Computed values

LDA predicts that Pb3AsPO8 (space group R3m) (pressurized to 2 GPa) has a cell volume per atom of 13 Å^3/atom.
GFN1-xTB (tight binding) predicts that GeSi2N4 (space group Pm) (+1.5% biaxial strain parallel to (001)) has a hole effective mass (harmonic mean over directions) of 1.903 m_0, a strain energy of 4.422 meV per atom and an average in-plane normal stress (+ tensile, − compressive) of 4.021 GPa.
SevenNet-0 (machine-learned potential) gives Hg4Se3Te (space group P3m1) a cell volume per atom of 32 Å^3/atom.
AM05 gives YScSi2O7 (space group C2/m) (ordered C2 structure with 67% unlike-atom pairs) (remark: doubtful: it includes the strain energy of another functional's geometry) a heat of formation of -3.2 eV per atom.
PET-OMat-S (machine-learned potential) gives the Co-Cu compound Co3Cu (space group P-3m1) (-1.5% biaxial strain parallel to (11-20)) a cell volume per atom of 11 Å^3/atom.
GLLB-SC gives yttrium niobium oxide (Y3NbO7) (space group Cmmm) (pressurized to 5 GPa) a hole effective mass (harmonic mean over directions) of 1.952 m_0.
PBE gives the Ni-Cu-Al compound NiCuAl2 (space group P4/mmm) (+3.6% biaxial strain parallel to (001)) (remark: without LO-TO splitting) an ω_max(Γ) of 373 cm⁻¹.
PBE gives cesium lithium lead chloride (CsLiPb2Cl6) (space group P4/mmm) a cell volume per atom of 37 Å^3/atom.
PBE predicts that ferric chloride (space group Pm-3m) (pressurized to 6 GPa) has a theoretical band gap of 0.6 eV.
PBE predicts that CaRu2Ge2 (space group I4/mmm) has a theoretical density of 6.988 g/cm3, a ⟨dNN⟩ of 2.614 Å, an a-axis length of 4.284 Å, a c of 10.04 Å and a mean bond length between the Ru site and its 4 nearest neighbours of 2.443 Å.
revPBE predicts that a sheet of MoTe2 (+1.5% biaxial strain in its plane) (remark: doubtful) has a density of electronic states g(E) within roughly 0.2 eV on either side of the Fermi level of 0.202 states/eV per atom.
PBEsol gives Ga2AsBi (space group P-4m2) (remark: doubtful: the cell is unstable against strain in DFT) a VRH-averaged elastic modulus E of 61.99 GPa, a Poisson's ratio from the Hill-averaged bulk and shear moduli of 0.306, a longitudinal wave speed cL in a polycrystal of 3.621 km s⁻¹, a vt (polycrystal) of 1.913 km s⁻¹ and a Debye temperature (elastic) of 211.9 K.
PBE gives boron nitride (space group Fm-3m) (remark: doubtful: it includes the strain energy of another functional's geometry) a ΔE relative to P63/mmc of 1810 meV per atom.
PBE+D3 gives lead zinc telluride (PbZnTe2) (space group P3m1) a theoretical direct band gap of 1.256 eV.
HSE06@PBE gives sodium lanthanum lutetium sulfide (Na2LaLuS4) (space group C2/m) a theoretical band gap of 3.4 eV.
SevenNet-0 (machine-learned potential) predicts that hafnium titanium niobium nitride (HfTi2Nb3N6) (space group C2/m) has a minimum optical phonon frequency ω_min at the Γ point (imaginary modes negative) of 31.20 cm⁻¹.
HSE06@PBE gives Ga2AlPAs2 (space group I-4m2) a theoretical band gap of 1.8 eV.
PBE gives SnGeO4 (space group Cmmm) (shear strain of +1.5% between the [100] and [001] directions) a strain energy of 0.992 meV per atom and a tangential stress of 1.821 GPa.
PBEsol gives the Al-Cu compound AlCu (space group P4/mmm) (+1% biaxial strain parallel to (110)) a cell volume per atom of 13 Å^3/atom. When unstrained AlCu (C2/m) is measured, the volume is 14.03 Å³/atom (diffraction).
Tersoff (force field) gives 4H-Si (space group P63/mmc) a Voigt–Reuss–Hill shear modulus of 51.87 GPa, a VRH-averaged elastic modulus E of 132.2 GPa, a c11 of 172.1 GPa, a c12 of 69.52 GPa, a c13 of 51.80 GPa and a c33 of 189.8 GPa. Experiment gives Si (Fd-3m) a shear modulus of 64.1 GPa and a Young's modulus of 179 GPa (single crystal, 298 K, whisker).
LDA predicts that gallium aluminum arsenide (Ga5AlAs6) (space group P3m1) has a heat of formation of -0.4 eV per atom.
r2SCAN predicts that cobalt (space group Fm-3m) has a cell volume per atom of 11 Å^3/atom. Measurements on it find a volume of 11.13 Å³/atom (diffraction).
SevenNet-0 (machine-learned potential) predicts that SnSi4Ge5 (space group Cm) ([001] axis strained uniaxially by -2%) has a strain energy of 2.140 meV per atom and a stress along the uniaxial loading direction (positive for tension) of -1.481 GPa.
PBEsol gives Ag3AsSe3 (space group R3c) (+0.75% biaxial strain parallel to (0001)) a lattice strain perpendicular to the (0001) planes of -1.172 %.
SCAN predicts that titanium tantalum nitride (TiTa3N4) (space group R-3m) (pressurized to 2 GPa) has a density of electronic states g(E) within roughly 0.2 eV on either side of the Fermi level of 0.428 states/eV per atom.
RPBE gives the Eu-Cd-Zn compound Eu2CdZn (space group P4/mmm) (pressurized to 1 GPa) (remark: doubtful) a density of electronic states g(E) within roughly 0.2 eV on either side of the Fermi level of 0.591 states/eV per atom, a mean Fermi speed of 5.275 10⁵ m/s and a spin polarisation of the electronic states near the Fermi level of -1.25 %.
SevenNet-l3i5 (machine-learned potential) predicts that Ti2NbCAs2 (space group P3m1) has a c44 of 79.79 GPa, a Poisson's ratio from the Hill-averaged bulk and shear moduli of 0.329, a longitudinal wave speed cL in a polycrystal of 5.830 km s⁻¹, a vt (polycrystal) of 2.944 km s⁻¹ and a Debye temperature (elastic) of 397.9 K.
PBE gives zinc telluride ([110] axis strained uniaxially by -1.5%) a theoretical density of 5.468 g/cm3, a ⟨dNN⟩ of 2.666 Å, a minimum distance from Zn to its nearest neighbors of 2.666 Å, a longest Zn bond length in the first coordination shell of 2.675 Å and an avg. transverse strain εT of 0.413 %. In experiments on unstrained ZnTe (F-43m), the density is 5.6 g/cm³.
LDA (VWN) predicts that the Eu-Ga compound EuGa4 (space group I4/mmm) (+4.5% biaxial strain parallel to (001)) (remark: doubtful) has a density of electronic states g(E) within roughly 0.2 eV on either side of the Fermi level of 0.455 states/eV per atom and a spin polarisation of the electronic states near the Fermi level of 29.70 %.
SevenNet-0+D3(BJ) (machine-learned potential) gives InTe (space group P-6m2) (remark: without LO-TO splitting) an ω_max(Γ) of 206 cm⁻¹.
r2SCAN+rVV10 predicts that Pb2Si2CGe3 (space group Pm) (on the lattice of Sn2Si2CGe3) has a theoretical band gap of 0.0 eV.
PBEsol predicts that an isolated sheet of vanadium tin sulfide (VSn2S6) (remark: doubtful) has an a-axis length of 3.480 Å, a b lattice parameter of 18.84 Å, a ⟨dNN⟩ of 2.435 Å, a vertical height h between the lowest and highest atoms of 3.042 Å, a minimum distance from S to its nearest neighbors of 2.330 Å and a longest S bond length in the first coordination shell of 2.611 Å.